Calculated properties

Within HSE06, Mg2CdPd3Zn2 (Immm) is found to have a V/N of 15.9 Å³/atom. Li3ReO4 (I-42m) (under 5 GPa) was studied in HSEsol+SOC, where its V/N equals 9.8 Å³/atom. InGaB3P5 (Cm) was studied in MACE-MPA-0 (machine-learned potential), where its V/N equals 15.4 Å³/atom. M-type LuTaO4 (under biaxial strain of -0.8% in the (001) plane) was studied in PET-MAD-S 1.6 (machine-learned potential), where its V/N equals 11.7 Å³/atom. Experimentally, unstrained LuTaO4 (P2/c) has a volume of 11.92 Å³/atom (diffraction).